First-principles data

| Crystal | Symmetry | System | Functional | Remark | Volume [Å³/atom] | experimental value |
|---|---|---|---|---|---|---|
| monoclinic SnSi4O9 | C2 | under 1.5 GPa | PET-OMAD-S (machine-learned potential) | - | 11.0 | - |
| hexagonal ErZnSn | P6_3/mmc | - | GGA-PBEsol | - | 21.8 | - |
| tetragonal Ti4CoCu3 | I4mm | -1.6% equibiaxial strain in (001) | r²SCAN | - | 13.7 | - |
| tetragonal BaLuCuFeO5 | P4mm | - | GGA-PBEsol | not the ground state | 12.2 | volume = 12.58 Å³/atom (diffraction) |
| Ba3ScAlO6 | I4mm | - | GGA-PBEsol | - | 15.5 | - |
| rhombohedral Sc3N | R-3c | - | GGA-PBEsol | - | 17.5 | - |
| rhombohedral In4Cd3 | R-3m | under 1.5 GPa | PET-OMAD-S (machine-learned potential) | - | 23.3 | - |
| monoclinic Y2Ag2ZrTiS8 | C2/m | - | MACE-MPA-0 (machine-learned potential) | - | 23.3 | - |
| orthorhombic InTaO4 | P2_12_12 | - | r²SCAN | - | 12.2 | InTaO4 (P2/c): volume = 11.98 Å³/atom (diffraction) |
| CsBiCl6 | R-3m | - | HSE | - | 36.6 | - |
| tetragonal Ti4Ag3 | I4/mmm | - | EAM (force field) | - | 17.8 | - |
| Zn4Sn3SiP8 | C2 | -1.2% biaxial strain in the (001) plane | GGA-PBEsol | - | 21.0 | - |
| YMn2GeSi | I4mm | - | MACE-MPA-0 (machine-learned potential) | - | 16.4 | - |
| tetragonal Ru2NiAl3 | P4/mmm | - | r²SCAN | - | 12.8 | - |
| rhombohedral HfTi2Cr2N5 | R3m | +1.6% equibiaxial strain in (0001) | HSE | - | 9.9 | - |
| AgBi2Sb | Pmmm | - | DFT-LDA | - | 27.6 | - |
| Pt2Mo-type VNi2 | Immm | +2.4% biaxial strain in the (001) plane | PET-OMAD-S (machine-learned potential) | - | 11.3 | unstrained VNi2 (Immm): volume = 11.57 Å³/atom (diffraction) |
| tetragonal CaTiO3 | I4/mcm | uniaxial [001] strain of -0.75% | GGA-PBEsol | - | 11.1 | unstrained CaTiO3 (I4/mcm): volume = 11.76 Å³/atom (298 K, diffraction) |
| hexagonal Mn5Ni | P-62m | - | GGA-PBEsol | - | 10.3 | - |
| MgCdSe2 | P3m1 | - | r²SCAN | - | 27.5 | - |
| hexagonal LaF3 | P6_3/mmc | - | PBEsol+D3(BJ) | - | 13.3 | volume = 13.70 Å³/atom (diffraction) |
| trigonal SrCl2 | P-3m1 | - | vdW-DF3-opt1 | - | 30.5 | SrCl2 (Fm-3m): volume = 28.30 Å³/atom (diffraction) |
| hcp Ar | P63/mmc | - | HSE06+D3 | doubtful: two programs disagree under rVV10 | 43.6 | - |
| tetragonal SrPdAuAsSb | P4/nmm | - | MACE-MPA-0 (machine-learned potential) | - | 23.5 | - |
| orthorhombic Pt4Al5Ge | Cmmm | - | PET-OMAD-S (machine-learned potential) | - | 15.1 | - |
| rhombohedral MnPtTe | R3m | - | PET-OMat-S (machine-learned potential) | - | 21.3 | - |
| orthorhombic KAsS3 | Immm | - | r²SCAN | - | 28.0 | - |
| Mg5PdIn2 | I4/mmm | +0.5% biaxial strain in the (001) plane | CHGNet 0.3.0 (machine-learned potential) | - | 20.5 | - |
| trigonal ordered Ge0.375Si0.625C | P3m1 | - | r2SCAN+rVV10 | - | 11.7 | - |
| MnSnNi6 | P4/mmm | - | r²SCAN | - | 11.9 | - |
| inverse Heusler Mn2CoGe | F-43m | -1.5% equibiaxial strain in (001) | GGA-PBEsol | - | 11.2 | - |
| orthorhombic LaY2RhPd2Al3 | Amm2 | - | GGA-PBEsol | - | 19.9 | - |